DFT results

Within HISS, Al2GaInO6 (R-3) (under uniaxial strain of +0.5% in the [0001] direction) is found to have a computed band gap of 6.07 eV. Within PBEsol, AlB2-type ZrB2 (+4.5% shear deformation between [11-20] and [1-100]) is found to have a frequency of the lowest Γ-point optical mode (negative values denote imaginary frequencies) of 444.0 1/cm. Within PET-OMAD-S (machine-learned potential), CuAgPS4 (I-4) is found to have a compression modulus of 44 GPa. K4SSe (P4/mmm) was studied in mBEEF, where its formation energy equals -1.26 eV per atom. Within HSE06, Au2Al (Fm-3m) is found to have a density of states N(E) averaged over approximately EF ± 0.2 eV of 0.288 states/eV per atom and a mean carrier speed at the Fermi energy of 14.98 10⁵ m/s. Zn2GaAl3O8 (R-3m) was studied in PET-MAD-S 1.6 (machine-learned potential), where its G_VRH equals 100.1 GPa, its Hill Young's modulus EH equals 256.0 GPa, its elastic stiffness constant C11 equals 343.3 GPa, its elastic stiffness constant C12 equals 118.9 GPa, its elastic stiffness constant C13 equals 105.5 GPa and its elastic stiffness constant C33 equals 389.7 GPa. Within PBEsol, Al2Os2NdB (P4/mmm) (remark: doubtful) is found to have a mass per unit volume of 10.11 g/cm³, a c lattice constant of 5.523 angstrom and a mean distance between the neodymium site and the 2 closest atoms of 2.762 angstrom. Within LDA, HgSiS (Pmn21) is found to have an average volume per atom of 19.8 Å³/atom. Within r²SCAN, GaAl2P3 (R3) is found to have a formation energy of -0.67 eV per atom. CuSiP2 (I-42d) was studied in HSE06, where its density of states N(E) averaged over approximately EF ± 0.2 eV equals 0.462 states/eV per atom, its elastic stiffness constant C11 equals 95.90 GPa, its elastic stiffness constant C12 equals 110.2 GPa, its elastic stiffness constant C13 equals 83.93 GPa, its elastic stiffness constant C33 equals 127.3 GPa and its elastic stiffness constant C44 equals -9.30 GPa. Ga3B2NAs4 (R3m) was studied in PET-MAD-S 1.6 (machine-learned potential), where its average volume per atom equals 16.6 Å³/atom. Within LAK, Zn4S3Se (I4/mmm) is found to have a formation energy of -0.65 eV per atom. LiLa2NbO6 (P21/c) was studied in PBEsol, where its average electron effective mass equals 2.05 m0. Within LMBJ, AlCdGeN3 (P21) is found to have a harmonic mean of the directional hole effective masses of 1.298 m0. Cs5AuBr4 (I4/mmm) was studied in TASK, where its harmonic mean of the directional hole effective masses equals 1.290 m0. MoNbGe4 (C2/m) was studied in HSE06, where its average volume per atom equals 15.4 Å³/atom. Cd2Zn2SeTe3 (C2) was studied in Stillinger-Weber (force field), where its average volume per atom equals 29.5 Å³/atom. Within PBEsol, Ti2MgCaO6 (R3) is found to have an average electron effective mass of 3.45 m0. Within GFN1-xTB (tight binding), Si3GeSn2 (I-4m2) is found to have a G_VRH of 27.39 GPa, a Hill Young's modulus EH of 72.76 GPa, an elastic stiffness constant C11 of 112.0 GPa, an elastic stiffness constant C12 of 42.17 GPa, an elastic stiffness constant C13 of 57.90 GPa and an elastic stiffness constant C33 of 95.79 GPa. Within HSE12, In2Ba3O6 (I4/mmm) is found to have an average volume per atom of 17.2 Å³/atom. As measured, In2Ba3O6 (I4/mmm) has a volume of 17.29 Å³/atom (diffraction). GaSi2HS (P3m1) was studied in TASK (remark: doubtful), where its harmonic mean of the directional hole effective masses equals 0.286 m0. Within HSE06, SnAgSb (P3m1) (remark: doubtful: it includes the strain energy of another functional's geometry) is found to have a formation energy of 0.16 eV per atom. Within r²SCAN, WTa2Si2 (P4/mbm) is found to have a phonon-limited basal-plane resistivity at 300 K of 37.36 uOhm cm, a c-axis ρe-ph at 300 K of 47.83 uOhm cm, an electron-phonon coupling parameter of 0.639 and an electron mean free path (EMFP) at 300 K of 3.839 nm. CuPdLa2 (P4/mmm) was studied in PBEsol, where its density of states N(E) averaged over approximately EF ± 0.2 eV equals 1.025 states/eV per atom, its mean carrier speed at the Fermi energy equals 3.893 10⁵ m/s, its G_VRH equals 14.38 GPa, its Hill Young's modulus EH equals 40.21 GPa, its elastic stiffness constant C11 equals 88.62 GPa and its elastic stiffness constant C12 equals 58.01 GPa.